## A15 Nb3Pt in Pm-3n, No. 223, -3% biaxial strain in the (110) plane
PET-OMat-S (machine-learned potential) results
volume: 17 Å³/atom
experimental value: unstrained Nb3Pt (Pm-3n): volume = 17.13 Å³/atom (diffraction)

## Ir3CuZn4 in Pmmm, No. 47
DFT (PBEsol) results
remark: doubtful: it relaxed to a cell whose proportions differ from the given one's by over 8%
volume: 13 Å³/atom

## Li2Al2SeS3 in P1
hybrid DFT (HSE06) results
volume: 21 Å³/atom

## Ca4AgGeN2 in Amm2, No. 38
DFT (PBEsol) results
volume: 20 Å³/atom